First-principles data

## Li6Mg3Hf2Zr4N12 in C2/m
DFT-r2SCAN results
V/N: 11 A^3/atom

## Na3Ti3Mo4Si4N16 in No. 164
DFT-r2SCAN results
V/N: 11 A^3/atom

## zircon-type scandium arsenate
r²SCAN+rVV10 results
V/N: 11 A^3/atom

## beta-pentalithium aluminate
DFT-r2SCAN results
V/N: 9 A^3/atom
experimental value: volume 9.36 Å³/atom (diffraction)

## orthorhombic yttrium molybdate in No. 60
DFT-r2SCAN results
V/N: 21 A^3/atom
experimental value: Y2Mo3O12 (P-421m): volume 16.54 Å³/atom (293 K, diffraction)

## Pd2SiSb in No. 11
DFT-r2SCAN results
V/N: 18 A^3/atom

## LiSc4Zn3 in No. 139
DFT-r2SCAN results
V/N: 19 A^3/atom

## CoFe4Se4 in No. 87
DFT-r2SCAN results
V/N: 17 A^3/atom

## In15GeTe8S16 in Cm
HSEsol results
V/N: 31 A^3/atom

## Nb11RuSi24 in No. 21
DFT-r2SCAN results
V/N: 15 A^3/atom

## Re3C2 in No. 194
DFT-r2SCAN results
V/N: 11 A^3/atom

## Te7O6F30 in No. 2
r²SCAN+rVV10 results
V/N: 13 A^3/atom

## Y3ReO7 in No. 20
DFT-r2SCAN results
V/N: 13 A^3/atom

## Rh5Si3 in No. 55
DFT-r2SCAN results
V/N: 13 A^3/atom

## TbMgPd in P-62m
DFT-r2SCAN results
V/N: 22 A^3/atom

## Pt7Al in No. 127
DFT-r2SCAN results
V/N: 15 A^3/atom

## HgZn4SeS4 in No. 82
r²SCAN+rVV10 results
V/N: 21 A^3/atom

## monazite-type cerium(III) phosphate
r²SCAN+U results
V/N: 13 A^3/atom
experimental value: volume 12.48 Å³/atom (diffraction)

## SrBe2As2 in No. 62
DFT-r2SCAN results
V/N: 18 A^3/atom

## La4YAu2Bi in C2/m
r²SCAN+rVV10 results
V/N: 30 A^3/atom

## Rb3B3O7 in No. 2
DFT-HSE06 results
V/N: 17 A^3/atom

## FrLuO2 in No. 166
r²SCAN+rVV10 results
V/N: 18 A^3/atom

## NaMnFeO4 in Pmmn
DFT-r2SCAN results
V/N: 12 A^3/atom

## K11La13N2S23 in Pm
DFT-r2SCAN results
V/N: 28 A^3/atom

## cobalt fluoride in No. 136
r²SCAN+U results
V/N: 12 A^3/atom
experimental value: volume 11.68 Å³/atom (diffraction)

## hcp rhodium metal
DFT-r2SCAN results
V/N: 14 A^3/atom
experimental value: Rh (Fm-3m): volume 13.75 Å³/atom (diffraction)

## Gd3In5 in Cmcm
DFT-r2SCAN results
V/N: 26 A^3/atom

## Al4SiC4 in No. 62
DFT-r2SCAN results
V/N: 11 A^3/atom
experimental value: Al4SiC4 (P63mc): volume 11.20 Å³/atom (298 K, diffraction)

## Ag2BeSiO4 in No. 7
DFT-r2SCAN results
V/N: 11 A^3/atom

## BiSc2O2 in No. 139
DFT-r2SCAN results
V/N: 17 A^3/atom

## 2H-strontium nickelate
r²SCAN+rVV10 results
V/N: 12 A^3/atom

## Mg3Se2I2 in No. 166
DFT-r2SCAN results
V/N: 27 A^3/atom